First-principles data

We ran optB88-vdW on Heusler Co2MnTi (space group Fm-3m) and found that its elastic constant C12 is 137.5 GPa, its elastic constant C44 is 96.93 GPa, its largest spin moment on one atom is 3.154 μB, its Poisson's ratio (Hill average) is 0.310, its longitudinal speed of sound in a polycrystal is 6.047 km/s and its transverse speed of sound in a polycrystal is 3.175 km/s.
Experimentally, Co (Fm-3m) has a C12 of 160 GPa (298 K) and a C44 of 92 GPa (298 K). Experimentally, Co (cubic close-packed (fcc), nanocrystalline, Fm-3m) has an ordered moment of 1.8 μB (film, 21.6 nm, for Co, 300 K, SQUID magnetometry). We ran GGA-PBE on fcc Co and found that its elastic constant C12 is 170.5 GPa, its elastic constant C44 is 142.8 GPa and its largest spin moment on one atom is 1.680 μB.
In experiments on FeRu2Sn (Fm-3m), the ordered moment is 3.16 μB (for Fe, at 15 K, by neutron diffraction, on a powder). When Heusler FeRu2Sn is calculated with GGA-PBEsol, the elastic constant C12 is 176.9 GPa, the elastic constant C44 is 116.3 GPa, the largest spin moment on one atom is 3.066 μB, the Poisson's ratio (Hill average) is 0.314, the longitudinal speed of sound in a polycrystal is 5.717 km/s and the transverse speed of sound in a polycrystal is 2.979 km/s.
As measured, unstrained FePt3 (Cu3Au type, Pm-3m) has an ordered moment of 3.3 μB (for Fe, 0 K, saturation moment). When FePt3 (space group Pm-3m) (on the lattice of Ni3Fe) is calculated with GGA-PBE, the elastic constant C12 is 696.3 GPa, the elastic constant C44 is 374.5 GPa, the largest spin moment on one atom is 2.408 μB, the Poisson's ratio (Hill average) is 0.350, the longitudinal speed of sound in a polycrystal is 6.973 km/s and the transverse speed of sound in a polycrystal is 3.352 km/s.